Calculated properties

Formula, Space group, System, Theory, Remark, Result, expt.
AgAsSe2, R-3m, at 0.5 GPa, PBEsol, -, density of states within about 0.2 eV of the Fermi level 0.159 states/eV per atom; mean Fermi velocity 5.156 10⁵ m/s, -
H4FePtO4, P2/m, on the lattice of H4FeNiO4, optB86b-vdW, -, density of states within about 0.2 eV of the Fermi level 0.852 states/eV per atom; spin polarisation near the Fermi level -17.00 %; largest spin moment on one atom 3.649 μB, -
rutile WO2, P42/mnm, "+1.6% biaxial strain in the (001) plane, other dimensions held", PBEsol, -, "density of states within about 0.2 eV of the Fermi level 0.289 states/eV per atom; energy relative to the unstrained cell 12.99 meV/atom; mean in-plane stress, positive in tension 11.84 GPa", -
RhPdCoFe, No. 47, -, vdW-DF-cx, -, density of states within about 0.2 eV of the Fermi level 1.070 states/eV per atom; mean Fermi velocity 3.096 10⁵ m/s; spin polarisation near the Fermi level -24.55 %; largest spin moment on one atom 2.878 μB, -
Sc3Zn, Pm-3m, -, rev-vdW-DF2, -, density of states within about 0.2 eV of the Fermi level 1.408 states/eV per atom; mean Fermi velocity 1.753 10⁵ m/s, -
Cr₃VB₃C, No. 38, ε_biax = +0.8% in the (001) plane, PBEsol, -, "density of states within about 0.2 eV of the Fermi level 0.667 states/eV per atom; energy relative to the unstrained cell 1.840 meV/atom; mean in-plane stress, positive in tension 5.051 GPa", -
VSn2S6, P-3m1, at 2 GPa, r²SCAN, "doubtful: the average over energy may be far from the value at the Fermi level itself, and can even change the other way", density of states within about 0.2 eV of the Fermi level 0.276 states/eV per atom, -
MnSn2, I4/mcm, "-2.25% biaxial strain in the (100) plane, other dimensions held", WC, -, density of states within about 0.2 eV of the Fermi level 0.527 states/eV per atom; spin polarisation near the Fermi level -33.50 %; largest spin moment on one atom 2.170 μB, "unstrained MnSn2 (I4/mcm): ordered moment = 2.33 μB (for Mn, neutron diffraction)"
SnAgNi₂, No. 225, -, PBEsol, -, density of states within about 0.2 eV of the Fermi level 0.545 states/eV per atom; mean Fermi velocity 6.369 10⁵ m/s; shear modulus (Hill average) 35.25 GPa; Young's modulus (Hill average) 98.45 GPa; elastic constant C11 169.1 GPa; elastic constant C12 153.3 GPa, -
R8 germanium, -, -, GFN1-xTB (tight binding), -, density of states within about 0.2 eV of the Fermi level 0.090 states/eV per atom; shear modulus (Hill average) 33.97 GPa; Young's modulus (Hill average) 85.68 GPa; energy relative to the P63/mmc structure 148.7 meV/atom, "Ge (Fd-3m): Young's modulus = 133 GPa (single crystal, 298 K, whisker, along its axis); Ge (diamond cubic, Fd-3m): shear modulus = 52 GPa (300 K, square root of c44(c11-c12)/2 from single-crystal constants)"
Ag₆YEr, No. 166, -, PBEsol, -, density of states within about 0.2 eV of the Fermi level 1.108 states/eV per atom; spin polarisation near the Fermi level -59.26 %; largest spin moment on one atom 2.485 μB, -
VMgSrO₄, No. 107, under 10 GPa pressure, PBE, -, density of states within about 0.2 eV of the Fermi level 0.304 states/eV per atom; spin polarisation near the Fermi level 83.01 %; largest spin moment on one atom 0.591 μB, -
GeHfCSn, No. 25, -, PBEsol, -, density of states within about 0.2 eV of the Fermi level 0.511 states/eV per atom; mean Fermi velocity 4.268 10⁵ m/s, -
CsCl-type AlSc, -, "+4.5% biaxial strain in (111), no Poisson relaxation", PBEsol, -, "density of states within about 0.2 eV of the Fermi level 0.484 states/eV per atom; mean Fermi velocity 4.466 10⁵ m/s; energy relative to the unstrained cell 46.49 meV/atom; mean in-plane stress, positive in tension 8.084 GPa", -
Hf4Zn3, P6/mmm, on the lattice of Hf4Al3, PBEsol, -, density of states within about 0.2 eV of the Fermi level 1.024 states/eV per atom, -
ordered TaAs₀.₅P₀.₅, No. 187, -, PBEsol, -, density of states within about 0.2 eV of the Fermi level 0.158 states/eV per atom, -
Ga₂NAs, No. 160, -, rSCAN, -, density of states within about 0.2 eV of the Fermi level 0.109 states/eV per atom, -
FeMoP₂, No. 164, -, SCAN, -, density of states within about 0.2 eV of the Fermi level 0.547 states/eV per atom; mean Fermi velocity 3.347 10⁵ m/s, -
C54 TiGe2, Fddd, -0.75% uniaxial strain along [010], PBE, -, density of states within about 0.2 eV of the Fermi level 0.351 states/eV per atom, -
Ti6AlSb, P-6m2, at 7.5 GPa, r²SCAN, -, density of states within about 0.2 eV of the Fermi level 0.914 states/eV per atom, -
AuSbS2, P4mm, "+2.4% uniaxial strain along [110], other dimensions held", LDA, -, density of states within about 0.2 eV of the Fermi level 0.234 states/eV per atom; mean Fermi velocity 10.36 10⁵ m/s, -
ZnNiFeCr, No. 99, -, optB86b-vdW, -, density of states within about 0.2 eV of the Fermi level 1.381 states/eV per atom; mean Fermi velocity 1.686 10⁵ m/s; spin polarisation near the Fermi level -5.55 %; largest spin moment on one atom 2.663 μB, -
SnCdRh₂, No. 225, under 2.5 GPa pressure, PBEsol, -, density of states within about 0.2 eV of the Fermi level 0.602 states/eV per atom; mean Fermi velocity 3.830 10⁵ m/s, -
W₂TaTiN₄, No. 156, under 3 GPa pressure, PBE, -, density of states within about 0.2 eV of the Fermi level 0.499 states/eV per atom, -
Nb₂TaZr₂N₅, No. 160, "-2.25% biaxial strain in (0001), no Poisson relaxation", PBE, -, density of states within about 0.2 eV of the Fermi level 0.394 states/eV per atom, -
Ga₄ZnNi, No. 12, ε_biax = -1.5% in the (001) plane, LDA, -, density of states within about 0.2 eV of the Fermi level 0.318 states/eV per atom, -
Bi₄Ni₃, No. 12, "+3% biaxial strain in (001), no Poisson relaxation", PBE, -, "density of states within about 0.2 eV of the Fermi level 0.536 states/eV per atom; energy relative to the unstrained cell 18.50 meV/atom; mean in-plane stress, positive in tension 4.295 GPa", -
MnFeCo2, Imm2, "+2.4% biaxial strain in the (001) plane, other dimensions held", PBEsol, -, "density of states within about 0.2 eV of the Fermi level 0.817 states/eV per atom; mean Fermi velocity 3.092 10⁵ m/s; spin polarisation near the Fermi level 2.79 %; largest spin moment on one atom 2.921 μB; mean in-plane stress, positive in tension 9.599 GPa", -
SnAuMgAg, No. 216, under 1.5 GPa pressure, r²SCAN, -, density of states within about 0.2 eV of the Fermi level 0.275 states/eV per atom; mean Fermi velocity 9.127 10⁵ m/s, -
Li3Ag3PAs, P3m1, +1% uniaxial strain along [0001], PBE, -, density of states within about 0.2 eV of the Fermi level 0.042 states/eV per atom, -
Fe3CoPd2, P3m1, on the lattice of Fe3CoMn2, PBE, -, density of states within about 0.2 eV of the Fermi level 1.342 states/eV per atom; spin polarisation near the Fermi level 9.41 %; largest spin moment on one atom 1.756 μB, -
TaPbCSn, No. 156, -, rev-vdW-DF2, -, density of states within about 0.2 eV of the Fermi level 0.928 states/eV per atom, -